Simulation summary

CaAg2O4 (I41/a) | r²SCAN | volume: 12.7 Å³ per atom
Eu2Pd3AuGe4 (P-4m2) | r²SCAN | volume: 19.5 Å³ per atom
V₃N₂ (R3̄c) | r²SCAN | volume: 9.7 Å³ per atom
ordered V₃W₁.₅Mo₀.₅ (P2₁/m), treated as non-magnetic | r²SCAN | volume: 14.2 Å³ per atom
Ag₂CdGeTe₄ (I4̄) | r²SCAN | volume: 32.3 Å³ per atom
double perovskite La₂MgTiO₆, treated as non-magnetic | r²SCAN | volume: 12.2 Å³ per atom; vs measured: La2MgTiO6 (P21/c): volume = 12.10 Å³/atom (diffraction)
Os₂Si₃ (P4̄c2) | HSE | volume: 13.9 Å³ per atom; vs measured: volume = 13.75 Å³/atom (diffraction)
KGe (P4̄3n) | r²SCAN | volume: 32.5 Å³ per atom; vs measured: volume = 32.65 Å³/atom (296 K, diffraction)
Ti2Sn3O10 (P-421m) | HSE | volume: 11.3 Å³ per atom
LiTiVO4 (P4322) | r2SCAN+U | volume: 10.5 Å³ per atom
Sn₃Se₃S (P2₁/m) | r²SCAN | volume: 30.5 Å³ per atom
DyNiAl (P-62m) | r²SCAN | volume: 17.8 Å³ per atom
CrO(PO4) (Pnma) | r2SCAN+U+rVV10 | volume: 11.5 Å³ per atom
Li₂GeN₂ (P2₁/c) | r²SCAN | volume: 10.0 Å³ per atom
LaPd2Sb2 (P4/nmm) | r²SCAN | volume: 23.0 Å³ per atom
LiPtAl₂ (Fm3̄m) | GGA-PBEsol | volume: 13.8 Å³ per atom; vs measured: volume = 13.44 Å³/atom (diffraction)
Ba₃P₁₄ (P2₁/c) | r2SCAN+rVV10 | volume: 25.0 Å³ per atom; vs measured: volume = 24.94 Å³/atom (diffraction)
VTeS (C2/m) | r2SCAN+rVV10 | volume: 21.7 Å³ per atom
wurtzite LiBr (P63mc) | r2SCAN+rVV10 | volume: 24.5 Å³ per atom; vs measured: LiBr (Fm-3m): volume = 20.81 Å³/atom (diffraction)
Fe₁₅GaGe₄ (P4/mmm) | r²SCAN | volume: 12.2 Å³ per atom
TlTeSe₂ (P1̄) | r2SCAN+rVV10 | volume: 30.5 Å³ per atom
AuSc3O6 (Pbca) | r²SCAN | volume: 12.4 Å³ per atom
CaV2O4 (Fddd) | r2SCAN+U | volume: 12.0 Å³ per atom; vs measured: CaV2O4 (Pnma): volume = 10.54 Å³/atom (diffraction)
Mn(SeO₃)₂ (P2₁/c) | r2SCAN+U | volume: 14.0 Å³ per atom
FeCo₃B₄ (Pm) | r²SCAN | volume: 7.7 Å³ per atom
AlB2-type BaGa₂ (P6/mmm) | r2SCAN+rVV10 | volume: 28.4 Å³ per atom
Ag₂CuPSe₄ (I4̄) | r²SCAN | volume: 23.3 Å³ per atom
Mn5Co3 (P4/mmm) | r²SCAN | volume: 12.2 Å³ per atom
CrB-type BaPb | LDA | volume: 38.4 Å³ per atom
BiNiO(AsO₄) (P1̄) | r2SCAN+U | volume: 13.1 Å³ per atom; vs measured: volume = 12.98 Å³/atom (diffraction)
SrH₂ (Fm3̄m) | r²SCAN | volume: 16.8 Å³ per atom; vs measured: SrH2 (Pnma): volume = 14.93 Å³/atom (293 K, diffraction)
Sm2Co3Ga9 (Cmcm) | r²SCAN | volume: 15.7 Å³ per atom